beta-gallium(III) oxide
functional: GGA-PBEsol
unit-cell parameter a: 12.273 Å
b: 3.049 Å
c-axis length: 5.811 Å
β: 103.733 deg
experimental value: a = 12.214, b = 3.037, c = 5.798 Å (beta (monoclinic), on the paper's own axes)

gaseous [CuBr]2, name: copper monobromide dimer
functional: ωB97M-V//ωB97X-D3(BJ)
Cu 4s contribution to the orbital occupied by the extra electron in the rearranged anion: 76 %
Br 4p contribution to the orbital occupied by the extra electron in the rearranged anion: 11 %
Cu 3d contribution to the orbital occupied by the extra electron in the rearranged anion: 4 %
excess-electron MO character beyond the occupied free-atom AO shells in the rearranged anion: 6 %
root-mean-square radius of the orbital occupied by the excess electron in the rearranged anion: 2.2 Å